PbSiC2 (R3m)
functional: PET-MAD-S 1.6+D3(BJ) (machine-learned potential)
V/N: 14 Å³ per atom

rhombohedral Cl2F3Na5 (R-3m), pressurized to 3 GPa
functional: MACE-MPA-0 (machine-learned potential)
V/N: 16 Å³ per atom

ZrS2, sheet, +1% biaxial strain in its plane
functional: PBEsol
calculated minimum direct band gap: 1.638 eV

orthorhombic B2P3Sc (Cmcm), at the lattice parameters of AlB2P3
functional: rev-vdW-DF2
⟨dNN⟩: 1.909 Å
average distance from the Sc site to its 3 nearest neighbors: 2.354 Å

β-GaSe (P63/mmc), at 1.5 GPa
functional: PBE+D3(BJ)
remark: without LO-TO splitting
highest-frequency Γ mode without LO–TO splitting: 312 1/cm
observed: GaSe (hexagonal layered (beta), P63/mmc) at ambient pressure: highest zone-centre phonon = 306.4 cm⁻¹ (single crystal, Raman scattering)

orthorhombic O4TiV (Pmn2_1), (001) in-plane biaxial strain of +1%
functional: PBE+U
net spin moment: 0.2 μB/atom

cubic AgInNi2 (F-43m)
functional: r²SCAN
V/N: 14 Å³ per atom

t-BaF4Sn
functional: LDA
remark: doubtful: it includes the strain energy of another functional's geometry
formation energy from the elements: -3.3 eV per atom